Calculated properties

[r2SCAN meta-GGA] VMoN in #129, (100) surface plane, 7.2 Å slab (remark: doubtful): theoretical band gap = 0.00 eV
[HSE06 hybrid DFT] Ti2TaMo6 in #12, (100) surface plane, 7.7 Å slab: theoretical band gap = 0.00 eV
[HISS+SOC] CaLa2ZrO6 in #148, (10-10) surface plane, 3.4 Å slab: theoretical band gap = 4.51 eV
[DFT (PBEsol)] VPdAu in #107, (110) surface plane, 9.7 Å slab: theoretical band gap = 0.00 eV
[r2SCAN+D3(BJ)] polonium in #221, (311) surface plane, 7.0 Å slab: theoretical band gap = 0.00 eV [experiment: bulk Po (Pm-3m): band gap = 0 eV (metallic, no gap)]
[HSE06 hybrid DFT] La3AlO in #221: theoretical band gap = 0.00 eV
[HSE06 hybrid DFT] Sc4Pd2AuGa in R-3m: theoretical band gap = 0.00 eV
[HSE12s] La5IrGa2 in #55, (100) surface plane, 15.8 Å slab: theoretical band gap = 0.00 eV
[HSE06 hybrid DFT] LaCrSe3 in Pnma: theoretical band gap = 0.27 eV
[evGW0@PBEsol] Li2CdGeSe3Te in #8: theoretical band gap = 2.27 eV
[HSE06 hybrid DFT] GaAl2N3 in #9, (010) surface plane, 4.7 Å slab: theoretical band gap = 2.72 eV [experiment: GaAl2N3 (alloy, P63mc): band gap = 4.87 eV (film, optical transmittance and reflectance)]
[HSE06 hybrid DFT] cadmium(II) selenide in #5 (remark: doubtful): theoretical band gap = 0.84 eV [experiment: CdSe (phase not stated): band gap = 1.73 eV (bulk (large) crystals)]
[r2SCAN meta-GGA] W8Mo in I4/mmm: theoretical band gap = 0.00 eV
[DFT (PBEsol)] TiAuAl, (11-20) film, about 11 Å thick, with In for the outermost Al: theoretical band gap = 0.00 eV
[r2SCAN meta-GGA] perovskite YGaO3 in #62, (100) surface plane, 5.5 Å slab: theoretical band gap = 3.25 eV
[HISS] C14 Be2Re, (10-10) surface plane, 7.5 Å slab: theoretical band gap = 0.00 eV
[HSE06 hybrid DFT] BaPd2GaSb in P4/nmm, (100) surface, 4.6 Å film: theoretical band gap = 0.00 eV
[r2SCAN+D3(BJ)] Hf4ZrSe10 in #12, nanosheet, 1 ML: theoretical band gap = 0.94 eV
[HSE06 hybrid DFT] dimagnesium silicate in #70, (010) surface plane, 4.7 Å slab: theoretical band gap = 5.23 eV [experiment: bulk Mg2SiO4 (forsterite, Pnma): band gap = 8.7 eV (300 K, normal-incidence specular reflectance)]
[HSE06+D3] PbZnSeTe in #156: theoretical band gap = 0.79 eV
[r2SCAN meta-GGA] zinc metatitanate in #36, (010) surface plane, 13.7 Å slab: theoretical band gap = 2.72 eV [experiment: bulk ZnTiO3 (R-3): band gap = 3.06 eV]
[r2SCAN meta-GGA] Ta4W3Mo4 in #12: theoretical band gap = 0.00 eV
[r2SCAN+D3(BJ)] SnPtS2Se2 in Cm: theoretical band gap = 0.66 eV
[HSE06 hybrid DFT] SrAg2SeTe in #156: theoretical band gap = 1.21 eV